MS1 gives LaW₂Si₂C in P4/mmm, #123 a volume of 16.2 Å³/atom. PET-MAD-S 1.6+D3(BJ) (machine-learned potential) predicts that tetragonal zircon BiVO₄ in I4₁/amd, #141 has a volume of 14.1 Å³/atom. In experiments on it, the volume is 14.63 Å³/atom (diffraction).